Simulation summary

Within r2SCAN, Eu2MgF6 (space group P-3) (remark: the magnetic order is undecided) is found to have a net moment of 1.56 μB/atom.
SrLaCuTiO6 (space group F-43m) was studied in r2SCAN, where its density equals 6.17 g/cm³ and its cohesive energy equals 5.93 eV/atom.
Cs7Fe2F11 (space group I4/mmm) was studied in r2SCAN+U, where its density equals 4.79 g/cm³ and its energy above competing phases equals 22 meV/atom.
Within r2SCAN, Tl3SiTe3 (space group R-3) is found to have a volume of 35.1 Å³/atom.
CaBeSiO4 (space group P1) was studied in evGW0, where its calculated band gap equals 8.86 eV.
Within r2SCAN, CaCrN (space group P42/mmc) is found to have a largest atomic moment of 2.39 μB, a magnetisation of 0.00 T, a size of the spin polarisation at Fermi level of 0.0 % and a lead of parallel spins over the best other order of -161 meV per magnetic atom.
Within r2SCAN, CaCu5-type lanthanum pentanickel (space group P6/mmm) is found to have a largest atomic moment of 0.49 μB, a magnetisation of 0.25 T, a size of the spin polarisation at Fermi level of 56 % and a lead of parallel spins over the best other order of 26 meV per magnetic atom.
Nd2(OH)6·3H2O (space group Pmn21) was studied in r2SCAN+rVV10 (remark: 4f levels left out), where its calculated least direct gap equals 5.16 eV.
Within r2SCAN+rVV10, Dy2O2Te (dysprosium oxytelluride) (space group I4/mmm) is found to have a density of 8.59 g/cm³ and an energy above competing phases of -145 meV/atom.
Within r2SCAN, xenotime yttrium phosphate (space group I41/amd) is found to have a bulk modulus of 149 GPa. Experiment gives YPO4 (I41/amd) a bulk modulus of 149 GPa (zircon, 300 K, synchrotron powder XRD).
RbAuCl2 (space group I-42m) was studied in HSE06, where its calculated least direct gap equals 4.40 eV.
ordered AlAs0.5P0.5 (space group I-42d) was studied in the Wannier-Mott model (on r2SCAN's masses and permittivity), where its binding energy of the exciton by the Wannier-Mott model equals 0.036 eV and its radius of the exciton by the Wannier-Mott model equals 25.8 Å.
Within r2SCAN linear response, perovskite potassium vanadium trifluoride is found to have a magnon bandwidth by linear response of 34 meV, a Curie-Weiss temperature by linear response of -191 K and a magnon speed by linear response of 12.3 km/s. In experiments on it, the Curie-Weiss temperature is -220 K (cubic perovskite, magnetic susceptibility).
NaNbO3 (sodium niobate) (space group I-42d) was studied in r2SCAN, where its energy of formation equals -2.63 eV/atom. In the lab, NaNbO3 (rhombic, Pbcm) shows a formation enthalpy of -1325 kJ/mol (298 K).
Sc7Os2Te2 (space group Imm2) was studied in r2SCAN, where its largest atomic moment equals 0.35 μB, its magnetisation equals 0.00 T, its size of the spin polarisation at Fermi level equals 0.0 % and its lead of parallel spins over the best other order equals -3 meV per magnetic atom.
LaRuAsH (space group P4/nmm) was studied in r2SCAN, where its net moment equals 0.00 μB/atom.
HfN (space group R-3m) was studied in r2SCAN, where its density equals 13.75 g/cm³, its energy above competing phases equals 33 meV/atom, its cohesive energy equals 7.46 eV/atom and its states at Fermi level equals 0.31 per eV per atom. When HfN (Fm-3m) is measured, the density is 14 g/cm³ (theoretical density) and the cohesive energy is 371 kcal/mol, or 8.04 eV per atom.
Within r2SCAN, ReNi2Os (space group Cmcm) is found to have an energy of formation of 0.05 eV/atom.
Within r2SCAN, KIn4S5 (space group C2/m) is found to have a density of 4.27 g/cm³, an energy above competing phases of 43 meV/atom and a cohesive energy of 3.37 eV/atom.
Heusler GdAu2In was studied in PBE, where its net moment equals 0.00 μB/atom.
Within r2SCAN+rVV10, Ta8HgSe (space group P4mm) is found to have a density of 15.35 g/cm³, an energy above competing phases of 95 meV/atom, a cohesive energy of 7.09 eV/atom and a states at Fermi level of 0.87 per eV per atom.
Within r2SCAN+U, BaFe2O4 (barium monoferrite) (space group F-43m) is found to have a volume of 21.1 Å³/atom. Experiment gives BaFe2O4 (Cmc21) a volume of 15.47 Å³/atom (diffraction).
TiSnF8 (space group Cmmm) was studied in r2SCAN+rVV10, where its shear modulus equals 48 GPa and its Young's modulus equals 115 GPa.
Within HSE06, KOH·2H2O (space group P42mc) is found to have a calculated band gap of 6.28 eV.
Within r2SCAN+U, Ba2FeReO6 (space group I4/mmm) is found to have an energy of formation of -2.49 eV/atom.
Within PBE, fluorite-type CoSi2 (space group Fm-3m) is found to have a volume of 12.8 Å³/atom. As measured, CoSi2 (Fm-3m) has a volume of 12.87 Å³/atom (diffraction).
Within r2SCAN+rVV10, NaLi2AlF6 (space group R3) is found to have a volume of 9.8 Å³/atom.
wurtzite mercury telluride was studied in r2SCAN, where its energy of formation equals -0.19 eV/atom. Experimentally, HgTe (F-43m) has a formation enthalpy of -33.9 kJ/mol (298 K).
Within r2SCAN, Rb3CuZrS4 (space group P2/c) is found to have a net moment of 0.00 μB/atom.
HfNiSi (space group Pnma) was studied in r2SCAN, where its calculated band gap equals 0.00 eV.
Within r2SCAN, Cs3TaTe4 (space group P-421c) is found to have a volume of 49.6 Å³/atom.
Within r2SCAN, Sr4Mn2Fe2O9 (space group I4mm) is found to have a largest atomic moment of 3.52 μB, a magnetisation of 0.31 T, a size of the spin polarisation at Fermi level of 98 % and a lead of parallel spins over the best other order of -80 meV per magnetic atom.